We ran DFT-r2SCAN on Nb5P4 in I4/m and found that its density is 6.07 g/cm³, its energy above competing phases is 179 meV/atom, its cohesive energy is 5.95 eV/atom and its states at Fermi level is 0.37 per eV per atom.
When tetragonal SrBa2SiO5 in I4/mcm, #140 is calculated with DFT-HSE06, the volume is 16.1 Å³/atom.
When CuAs11S12Br12 in P1 is calculated with HSE06+D3, the calculated band gap is 0.95 eV.
When a rhombohedral Be17Zr2(02-21) slab in R-3m, #166 is calculated with r²SCAN+rVV10, the surface energy is 3.00 J/m2.
We ran r²SCAN+rVV10 on ZnSb2O4 in P42/mbc and found that its net moment is 0.00 μB/atom.
When hexagonal AlCdLiF6 in P-6c2, #188 is calculated with a hybrid's calculation of manganese's light (HSE06 ΔSCF on r²SCAN+U's structure, scaled to measurement), the energy of Mn²⁺'s emission is 2.46 eV.
When triclinic GaIn5Zn6As6Te6 in P1, #1 is calculated with r²SCAN+rVV10, the net moment is 0.00 μB/atom.
When Sr5O2(AsO3)(AsO4) in P21 (ion: Mn2+) is calculated with r²SCAN+U, scaled to measurement, the energy of Mn²⁺'s emission from r2SCAN+U is 1.93 eV.
We ran HSE06+D3 on rhombohedral Ti13P2S27 in R3, #146 and found that its volume is 19.6 Å³/atom.
When monoclinic NbNaS6 in Cc, #9 is calculated with r²SCAN+rVV10, the energy of formation is -0.68 eV/atom.
We ran DFT-r2SCAN on a tetragonal ZnBiO2Cl(100) slab in P4mm, #99 and found that its surface energy is 0.62 J/m2.
When triclinic CuCo7TeO32S7 in P1, #1 is calculated with r²SCAN+U, the shear modulus is 36 GPa and the Young's modulus is 93 GPa.